First-principles data

r2SCAN run on BaHF (F-43m) finished: mean atomic volume = 20.2 A^3/atom
r2SCAN+rVV10 run on GaAc3Br3 (Pm-3m) finished: mean atomic volume = 36.4 A^3/atom
rev-vdW-DF2 run on Ca3NaF6 (R-3m) finished: mean atomic volume = 16.2 A^3/atom
r2SCAN run on MgSn(BO3)2 (R-3) finished: mean atomic volume = 9.6 A^3/atom [observed: volume = 9.55 Å³/atom (diffraction)]
r2SCAN run on Sn3Hf4B4 (R3m) finished: mean atomic volume = 15.7 A^3/atom
r2SCAN run on Mg2RhP (Fm-3m) finished: mean atomic volume = 15.5 A^3/atom
r2SCAN+rVV10 run on Pb2LiBr5 (Pbam) finished: mean atomic volume = 28.2 A^3/atom
HSE06 run on ZnSbAsO6 (P312) finished: mean atomic volume = 10.8 A^3/atom